Calculated properties

Formula & Space group & Case & Functional & Remark & Result & measured \\
\hline
HfNb$_3$In$_2$ & No. 1 & -2% equibiaxial strain in (001) & HSE12+SOC & - & density of states within about 0.4 eV of the Fermi level 0.483 states/eV per atom & - \\
beta-ZrSi & No. 63 & - & HSE06 & - & volume 17.4 Å³ per atom & volume 17.49 Å³/atom (diffraction) \\
full-Heusler Co$_2$MnGa & - & - & RPA@PBEsol & doubtful: it includes the strain energy of another functional's geometry & energy of formation -0.22 eV per atom & formation enthalpy -120 kJ/mol (powder, 298 K, high-temperature direct synthesis calorimetry) \\
InAl$_2$N$_2$P & No. 156 & - & r2SCAN & - & lattice constant a 3.482 Å; lattice constant c 8.702 Å; density 4.139 g/cm³; mean distance to the nearest neighbour 2.048 Å & - \\
MgNb$_2$B$_6$ & No. 191 & - & PBEsol+DMFT & - & largest lasting moment of a d shell in the paramagnet 0.037 μB; largest instantaneous moment of a d shell 1.676 μB; mass enhancement of the quasiparticles 1.054 & - \\
PtCuF$_4$ & No. 71 & - & r2SCAN & - & longest distance from Pt to its first shell of neighbours 1.988 Å & - \\
Sn$_2$Ge$_5$Se$_3$Te$_4$ & No. 8 & +2% equibiaxial strain in (100) & r2SCAN & - & computed smallest direct gap 0.252 eV & - \\
Mg2PN3 & Cmc21 & - & RS-DDH & - & computed band gap 5.76 eV & band gap 5.0 eV (powder, diffuse reflectance) \\